rev-vdW-DF2 gives NaAlNBr (space group R3m, no. 160) a lattice constant a of 3.894 Å, a lattice constant c of 21.22 Å, a density of 2.572 g/cm³ and a mean distance to the nearest neighbour of 2.120 Å.

When LaIrP (I41md) is measured, a = 4.149, c = 14.278 Å (X-ray diffraction). r²SCAN gives lanthanum iridium phosphide (LaIrP) (space group I4_1md, no. 109) a lattice constant a of 4.167 Å, a lattice constant c of 14.27 Å, a density of 9.705 g/cm³, a mean distance to the nearest neighbour of 2.628 Å, a shortest distance from Ir to its first shell of neighbours of 2.390 Å and a longest distance from Ir to its first shell of neighbours of 2.397 Å.

PBE+D3(BJ) predicts that AlBN2 (space group P-6m2, no. 187) (at 1 GPa) (remark: doubtful) has a lowest optical phonon at the zone centre (negative if imaginary) of -110.2 cm⁻¹.

DFT-LDA gives magnesium manganese sulfide (MgMn2S4) (space group Fd-3m, no. 227) a density of states within about 0.4 eV of the Fermi level of 0.681 states/eV per atom, a spin polarisation near the Fermi level of -87.40 % and a largest spin moment on one atom of 1.969 μB.

PBEsol+D3(BJ) gives SbSeI (antimony selenide iodide) (space group Pnma, no. 62) (+0.5% uniaxial strain along [100]) a mean electron effective mass of 0.24 electron masses.

MACE-MPA-0 (machine-learned potential) predicts that hexagonal yttrium disilicide has a formation energy of -0.54 eV per atom.

WC predicts that intermetallic RuCu3 (space group Pmmm, no. 47) has a volume of 12.1 Å³ per atom.

GGA-PBE gives ordered Cd0.5Hg0.5Se (space group P-4m2, no. 115) (-1.5% biaxial strain in the (001) plane) an energy relative to the unstrained cell of 1.765 meV/atom and a mean in-plane stress, positive in tension of -0.602 GPa.

GGA-PBE gives cubic perovskite caesium lead fluoride (+1% biaxial strain in the (001) plane) an energy relative to the unstrained cell of 0.906 meV/atom and a mean in-plane stress, positive in tension of 0.843 GPa.

GGA-PBEsol gives GaAlAs2 (space group Cm) (R3m order) (remark: doubtful: it includes the strain energy of another functional's geometry) an energy relative to the P1 order of -0.619 meV/atom.

GGA-PBE predicts that IrRu2NiGe2 (space group P-4m2) has a formation energy of -0.03 eV per atom.

GLLB-SC gives cotunnite-type tin dichloride (space group Pnma, no. 62) (+4.5% biaxial strain in the (100) plane) a hole mass (harmonic mean over directions) of 1.160 m_e.

PET-OMat-S (machine-learned potential) predicts that Mg2AuGe (space group F-43m) has an elastic constant C11 of 42.14 GPa, an elastic constant C12 of 74.50 GPa and an elastic constant C44 of 14.21 GPa.

Experiment gives InGaO3 (β-Ga2O3 type, C2/m) a band gap of 3.3 eV (approximate). HSE gives indium gallium oxide (InGaO3) (space group R-3, no. 148) a calculated band gap of 3.12 eV.

GGA-PBE predicts that barium calcium titanium oxide (Ba2CaTi3O9) (space group Amm2, no. 38) has a volume of 12.9 Å³ per atom.

GGA-PBE predicts that GeSb2Se2Te2 (space group Imm2, no. 44) (at 2 GPa) has a volume of 29.5 Å³ per atom.